DFT results

Within PBEsol, Ag5InSnSb (Pmm2, no. 25) (+1.5% equibiaxial strain in (001)) is found to have a lattice constant c of 5.076 Å, a density of 9.497 g/cm³, a mean distance to the nearest neighbour of 2.897 Å, a shortest distance from Sn to its first shell of neighbours of 2.906 Å and a strain normal to the (001) plane of -1.992 %.
ReSSe (P-6m2, no. 187) was studied in PBE+D3(BJ) (remark: doubtful), where its lattice constant c equals 24.89 Å.
Within PBEsol, Gd2AuSn4 (P-4m2, no. 115) (+2.4% [100] uniaxial strain) is found to have a lattice constant c of 8.945 Å, a density of 9.124 g/cm³, a mean distance to the nearest neighbour of 2.953 Å, a shortest distance from Gd to its first shell of neighbours of 2.966 Å, a longest distance from Gd to its first shell of neighbours of 3.697 Å and a mean transverse strain of -0.899 %.
Within PBE, W3MoO12 (R-3) (+2% biaxial strain in the (11-20) plane) is found to have a lattice constant c of 6.767 Å, a density of 6.051 g/cm³, a mean distance to the nearest neighbour of 1.923 Å, a shortest distance from O to its first shell of neighbours of 1.911 Å, a longest distance from O to its first shell of neighbours of 1.962 Å and a strain normal to the (11-20) plane of -1.497 %.
In the lab, unstrained NaCoO2 (O3-type layered, R-3m) shows a = 2.886, c = 15.587 Å (300 K, hexagonal setting, synchrotron powder XRD). O3-sodium cobalt oxide (R-3m, no. 166) (+1% [1-100] uniaxial strain) was studied in PBEsol, where its lattice constant c equals 15.34 Å, its density equals 5.075 g/cm³, its mean distance to the nearest neighbour equals 2.023 Å, its shortest distance from Co to its first shell of neighbours equals 1.926 Å, its longest distance from Co to its first shell of neighbours equals 1.935 Å and its mean transverse strain equals -0.250 %.
Y2ScAlN4 (R-3m, no. 166) (+1.5% equibiaxial strain in (10-10)) was studied in PBE, where its lattice constant c equals 32.25 Å, its density equals 5.041 g/cm³, its mean distance to the nearest neighbour equals 2.250 Å, its shortest distance from Al to its first shell of neighbours equals 2.139 Å, its longest distance from Al to its first shell of neighbours equals 2.254 Å and its strain normal to the (10-10) plane equals -1.047 %.
Measurements on YbH2 (Pnma) find a = 5.875, b = 3.565, c = 6.781 Å (diffraction, on the paper's own axes). Measurements on unstrained YbH2 (orthorhombic, Pnma) find a density of 8.09 g/cm³. ytterbium dihydride (YbH2) (Pnma, no. 62) (+1% [100] uniaxial strain) was studied in PBEsol, where its lattice constant c equals 6.551 Å, its density equals 9.001 g/cm³, its mean distance to the nearest neighbour equals 2.235 Å, its shortest distance from Yb to its first shell of neighbours equals 2.172 Å, its longest distance from Yb to its first shell of neighbours equals 2.498 Å and its mean transverse strain equals -0.195 %.
Within PBE, Ba2TiNbO6 (P4/mmm, no. 123) (-2% [100] uniaxial strain) is found to have a lattice constant c of 8.209 Å, a density of 6.292 g/cm³, a mean distance to the nearest neighbour of 2.182 Å, a shortest distance from Ti to its first shell of neighbours of 2.002 Å, a longest distance from Ti to its first shell of neighbours of 2.062 Å and a mean transverse strain of 0.518 %.
When unstrained NaGa4 (I4/mmm) is measured, a = 4.226, c = 11.263 Å. Within PBEsol, NaGa4 (I4/mmm, no. 139) (-1.2% equibiaxial strain in (001)) (remark: doubtful) is found to have a lattice constant c of 11.31 Å, a mean distance to the nearest neighbour of 2.677 Å and a longest distance from Na to its first shell of neighbours of 3.507 Å.
When unstrained Rh2O3 (corundum type, R-3c) is measured, a = 5.11, c = 13.82 Å. When unstrained Rh2O3 (rhombohedral, R-3c) is measured, the density is 8.2 g/cm³. Within PBEsol, rhodium(III) oxide (Rh2O3) (R-3c, no. 167) (+1% equibiaxial strain in (10-10)) is found to have a lattice constant c of 14.04 Å, a density of 7.885 g/cm³, a mean distance to the nearest neighbour of 2.035 Å, a shortest distance from O to its first shell of neighbours of 2.035 Å, a longest distance from O to its first shell of neighbours of 2.079 Å and a strain normal to the (10-10) plane of -1.092 %.
Measurements on unstrained LiBi (tetragonal, P4/mmm) find a density of 7.43 g/cm³ (X-ray). Measurements on unstrained LiBi (tetragonally distorted CsCl (AuCu type), P4/mmm) find c = 4.247 Å. LiBi (P4/mmm) (+2.4% uniaxial strain along [100]) was studied in PBEsol (remark: doubtful: the k-mesh, or the interpolation on it, may be too coarse), where its lattice constant c equals 4.145 Å, its density equals 7.768 g/cm³, its mean distance to the nearest neighbour equals 3.141 Å and its shortest distance from Li to its first shell of neighbours equals 3.141 Å.
Measurements on unstrained LaCrGe3 (P63/mmc) find a = 6.2, c = 5.766 Å (single crystal, 295 K, single-crystal X-ray diffraction). Within PBEsol, LaCrGe3 (P63/mmc, no. 194) (-1.5% equibiaxial strain in (10-10)) is found to have a lattice constant c of 5.567 Å, a density of 7.541 g/cm³, a mean distance to the nearest neighbour of 2.568 Å, a shortest distance from Ge to its first shell of neighbours of 2.446 Å, a longest distance from Ge to its first shell of neighbours of 2.621 Å and a strain normal to the (10-10) plane of 0.813 %.
InGa2ScN4 (P-42m, no. 111) (+2% [100] uniaxial strain) was studied in PBEsol, where its lattice constant c equals 4.769 Å, its density equals 5.635 g/cm³, its mean distance to the nearest neighbour equals 2.010 Å, its shortest distance from N to its first shell of neighbours equals 1.975 Å, its longest distance from N to its first shell of neighbours equals 2.143 Å and its mean transverse strain equals -0.763 %.
Within rev-vdW-DF2, WMoSe2Te2 (P-6m2, no. 187) (-2% [11-20] uniaxial strain) is found to have a lattice constant c of 13.67 Å, a density of 8.487 g/cm³, a mean distance to the nearest neighbour of 2.630 Å, a shortest distance from Te to its first shell of neighbours of 2.703 Å, a longest distance from Te to its first shell of neighbours of 2.716 Å and a mean transverse strain of 0.386 %.
Within PBE, Ga3Al3As5Sb (P3m1, no. 156) (+1.5% equibiaxial strain in (10-10)) is found to have a lattice constant c of 20.50 Å, a density of 4.309 g/cm³, a mean distance to the nearest neighbour of 2.520 Å, a shortest distance from Ga to its first shell of neighbours of 2.517 Å, a longest distance from Ga to its first shell of neighbours of 2.709 Å and a strain normal to the (10-10) plane of -0.876 %.
Li4WO4 (I4/m, no. 87) (-0.5% [100] uniaxial strain) was studied in PBEsol, where its lattice constant c equals 3.234 Å, its density equals 4.928 g/cm³, its mean distance to the nearest neighbour equals 1.908 Å, its shortest distance from Li to its first shell of neighbours equals 1.905 Å and its longest distance from Li to its first shell of neighbours equals 2.043 Å.
Within PBEsol, PtCuOSe (R3m, no. 160) (-1.5% equibiaxial strain in (10-10)) is found to have a lattice constant c of 20.61 Å, a density of 10.50 g/cm³, a mean distance to the nearest neighbour of 2.066 Å, a shortest distance from Cu to its first shell of neighbours of 1.985 Å, a longest distance from Cu to its first shell of neighbours of 1.986 Å and a strain normal to the (10-10) plane of 3.034 %.
In experiments on unstrained YNbO4 (C2/c), the density is 5.52 g/cm³. Within PBEsol, yttrium niobate (YNbO4) (I-4m2, no. 119) (+2.4% equibiaxial strain in (100)) is found to have a lattice constant c of 11.20 Å, a density of 4.538 g/cm³, a mean distance to the nearest neighbour of 2.019 Å, a shortest distance from Y to its first shell of neighbours of 2.155 Å, a longest distance from Y to its first shell of neighbours of 2.182 Å and a strain normal to the (100) plane of -1.604 %.
Within PBE, SrCaCu2Se4 (P4/mmm, no. 123) (-1.5% equibiaxial strain in (100)) is found to have a lattice constant c of 8.039 Å, a density of 4.948 g/cm³, a mean distance to the nearest neighbour of 2.625 Å, a shortest distance from Ca to its first shell of neighbours of 3.077 Å, a longest distance from Ca to its first shell of neighbours of 3.135 Å and a strain normal to the (100) plane of 0.857 %.
Y2Cl3Br3 (Pm, no. 6) was studied in PBEsol (remark: doubtful), where its lattice constant c equals 8.106 Å.
Within PBEsol, RuFe2Pd (P4/mmm, no. 123) (+1.5% equibiaxial strain in (100)) (remark: not the ground state) is found to have a lattice constant c of 5.972 Å, a density of 10.15 g/cm³, a mean distance to the nearest neighbour of 2.548 Å, a shortest distance from Fe to its first shell of neighbours of 2.525 Å, a longest distance from Fe to its first shell of neighbours of 3.144 Å and a strain normal to the (100) plane of -2.546 %.
Within PBE, Pt3Cd3SnSb (Pmm2, no. 25) (remark: doubtful) is found to have a lattice constant c of 5.948 Å and a mean distance from the Cd site to its 12 nearest neighbours of 3.273 Å.
Within PBE, Co4GeSi3 (R3, no. 146) (-1% [11-20] uniaxial strain) is found to have a lattice constant c of 7.840 Å, a density of 7.228 g/cm³, a mean distance to the nearest neighbour of 2.332 Å, a shortest distance from Co to its first shell of neighbours of 2.316 Å, a longest distance from Co to its first shell of neighbours of 2.807 Å and a mean transverse strain of 0.286 %.
LaYAl2O6 (I-42m, no. 121) (+1.6% [100] uniaxial strain) was studied in PBEsol, where its lattice constant c equals 7.509 Å, its density equals 5.951 g/cm³, its mean distance to the nearest neighbour equals 1.994 Å, its shortest distance from Y to its first shell of neighbours equals 2.329 Å, its longest distance from Y to its first shell of neighbours equals 2.673 Å and its mean transverse strain equals -0.343 %.
CdAl2SnO6 (P-3m1) (+1.5% biaxial strain in the (0001) plane) was studied in r2SCAN+D3(BJ) (remark: doubtful: two programs disagree under rev-vdW-DF2), where its lattice constant c equals 12.81 Å.
TaNbRu2 (P4/mmm, no. 123) (+3% equibiaxial strain in (100)) was studied in PBEsol, where its lattice constant c equals 7.034 Å, its density equals 12.23 g/cm³, its mean distance to the nearest neighbour equals 2.732 Å, its shortest distance from Nb to its first shell of neighbours equals 2.861 Å, its longest distance from Nb to its first shell of neighbours equals 3.110 Å and its strain normal to the (100) plane equals -2.229 %.
Within PBEsol, Sr2TiMoO6 (I4/m, no. 87) (+2% equibiaxial strain in (110)) is found to have a lattice constant c of 8.000 Å, a density of 5.557 g/cm³, a mean distance to the nearest neighbour of 2.118 Å, a shortest distance from Mo to its first shell of neighbours of 1.947 Å, a longest distance from Mo to its first shell of neighbours of 1.996 Å and a strain normal to the (110) plane of -1.068 %.
As measured, Ge (P63/mmc) has a = 3.986, c = 6.577 Å (nanostructure, synchrotron X-ray diffraction). As measured, unstrained Ge (Fd-3m) has a density of 5.323 g/cm³ (at STP). 2H-germanium (+1.6% [11-20] uniaxial strain) was studied in PBEsol, where its lattice constant c equals 6.591 Å, its density equals 5.200 g/cm³, its mean distance to the nearest neighbour equals 2.461 Å, its shortest distance from Ge to its first shell of neighbours equals 2.461 Å, its longest distance from Ge to its first shell of neighbours equals 2.475 Å and its mean transverse strain equals -0.278 %.
AlVO4 (I-4m2) (+0.5% biaxial strain in the (100) plane) was studied in PBE, where its lattice constant c equals 9.197 Å, its density equals 3.742 g/cm³, its mean distance to the nearest neighbour equals 1.883 Å, its shortest distance from V to its first shell of neighbours equals 1.874 Å, its longest distance from V to its first shell of neighbours equals 1.891 Å and its strain normal to the (100) plane equals -0.321 %.
WVS4 (P-6m2, no. 187) (+1.5% equibiaxial strain in (10-10)) was studied in PBE+D3(BJ), where its lattice constant c equals 12.03 Å, its density equals 5.779 g/cm³, its mean distance to the nearest neighbour equals 2.372 Å, its shortest distance from V to its first shell of neighbours equals 2.342 Å, its longest distance from V to its first shell of neighbours equals 2.354 Å and its strain normal to the (10-10) plane equals -0.409 %.
CuAu-I-type Ga2SbAs (-0.8% equibiaxial strain in (100)) was studied in PBEsol, where its lattice constant c equals 5.854 Å, its density equals 5.478 g/cm³, its mean distance to the nearest neighbour equals 2.520 Å, its shortest distance from As to its first shell of neighbours equals 2.489 Å, its longest distance from As to its first shell of neighbours equals 2.498 Å and its strain normal to the (100) plane equals 0.535 %.
KLaRu2O6 (P4/mmm, no. 123) (-2% equibiaxial strain in (100)) was studied in PBEsol, where its lattice constant c equals 7.487 Å, its density equals 6.796 g/cm³, its mean distance to the nearest neighbour equals 2.069 Å, its shortest distance from K to its first shell of neighbours equals 2.788 Å, its longest distance from K to its first shell of neighbours equals 2.890 Å and its strain normal to the (100) plane equals 1.656 %.